GGA-PBE predicts that K4SbNbO6 [P3, no. 143] has a volume of 18.1 Å³/atom. SevenNet-l3i5+D3(BJ) (machine-learned potential) gives Ga4TeSe3 [P3m1] (+1.2% uniaxial strain along [11-20]) a volume of 26.4 Å³/atom. GGA-PBEsol gives AuGa3 [Fm-3m, no. 225] a volume of 17.5 Å³/atom. GGA-PBE predicts that LaYCo6Sn4 [P6/mmm, no. 191] has a volume of 17.9 Å³/atom. DFT-LDA predicts that Pb2TiSnO6 [P4mm, no. 99] has a volume of 12.8 Å³/atom. PET-OMat-S (machine-learned potential) gives Mn3HgSTe3 [P3m1] a volume of 30.6 Å³/atom. PET-MAD-S 1.6 (machine-learned potential) gives layered LiCoO2 [R-3m, no. 166] a volume of 8.0 Å³/atom. When LiCoO2 (R-3m) is measured, the volume is 8.04 Å³/atom (298 K, diffraction). PW91 predicts that IrSi [Pm-3m, no. 221] has a volume of 13.6 Å³/atom. When IrSi (Pnma) is measured, the volume is 13.99 Å³/atom (diffraction).